CoFeNi6 in Fm-3m, #225 by MEAM (force field) => bulk modulus B 189 GPa
antifluorite lithia, +2.4% biaxial strain in the (001) plane by PBEsol => wavenumber of the lowest-lying optical phonon at the Brillouin zone centre (negative if imaginary) 408.7 cm-1, direction-averaged optical dielectric constant 2.946, long-wavelength index of refraction (isotropic average) 1.716, signed birefringence (n_ε − n_ω) 0.006 [experimental value: unstrained Li2O (Fm-3m): electronic permittivity = 2.68 (infrared reflectivity), refractive index = 1.644 (at 589 nm, handbook value)]
Sc3SnGe in Pm-3m by PBE => DOS near E_F (about ±0.2 eV) 0.602 states/eV per atom, isotropic shear modulus μ (Hill approximation) 38.47 GPa, E_VRH 96.25 GPa, elastic tensor component C11 178.6 GPa, elastic tensor component C12 7.30 GPa, elastic tensor component C44 21.00 GPa
SiGe in P63/mmc, #194 by r2SCAN => theoretical density 4.702 g/cm^3, average nearest-neighbor distance 2.612 Å, a 3.765 Å, unit cell dimension c 5.795 Å, shortest Si–X distance (X any atom) 2.612 Å
NaLiTaNbO6 in R3, #146, -1% biaxial strain in the (10-10) plane by PET-OMAD-S (machine-learned potential) => cell volume per atom 11.2 Å^3/atom
anti-CdI2-type argentous oxide, +3% biaxial strain in the (0001) plane by PBEsol (remark: without LO-TO splitting) => highest optical phonon frequency at Γ 317 cm-1 [experimental value: unstrained Ag2O (Pn-3m): highest zone-centre phonon = 540 cm⁻¹ (powder, 300 K, far-infrared absorption)]
Y3Sc2AlN6 in Cm, #8, +1.6% biaxial strain in the (100) plane by r2SCAN => cell volume per atom 12.9 Å^3/atom
CoFe in Imma, #74 by PBEsol => theoretical density 8.709 g/cm^3, average nearest-neighbor distance 2.413 Å, a 2.787 Å, length of lattice vector b 3.955 Å, unit cell dimension c 7.940 Å, mean Co-site bond distance (CN = 12) 2.545 Å [experimental value: CoFe (phase not stated): density = 8031 kg/m³]